Calculated properties

Experiment gives unstrained Ti3Ir (Pm-3n) a volume of 15.71 Å³/atom (diffraction). With HSEsol, we obtain for A15 Ti3Ir (uniaxial [001] strain of +1%) a cell volume per atom of 15.1 Å³/atom.
Calculations on Cu2ZnGeSTe3 [Aem2] with PET-MAD-S 1.6 (machine-learned potential) yield a cell volume per atom of 25.0 Å³/atom.
Calculations on Co1 Ni1 Sb2 Zr2 [P-4m2, No. 115] with r2SCAN+rVV10 yield a cell volume per atom of 18.6 Å³/atom.
Calculations on S6 Sn1 Ta1 Zr1 [Cm, No. 8] (-1% (001) biaxial strain) with rev-vdW-DF2 yield a cell volume per atom of 21.5 Å³/atom.
With r2SCAN, we obtain for Cs1 F6 Ir1 [R-3m, No. 166] a cell volume per atom of 18.2 Å³/atom.
When unstrained PbSb2O6 (P-31m) is measured, the volume is 14.49 Å³/atom (diffraction). With LDA, we obtain for PbSb2O6 [P-31m] (+0.75% uniaxial strain along [1-100]) a cell volume per atom of 14.6 Å³/atom.
Calculations on C5 Hf1 Mo1 Ti3 [R3m, No. 160] with vdW-DF-C09 yield a cell volume per atom of 10.5 Å³/atom.
Experiment gives unstrained Rh (Fm-3m) a volume of 13.75 Å³/atom (diffraction). With LDA, we obtain for elemental rhodium [Fm-3m, No. 225] (uniaxial [111] strain of +2.4%) a cell volume per atom of 13.4 Å³/atom.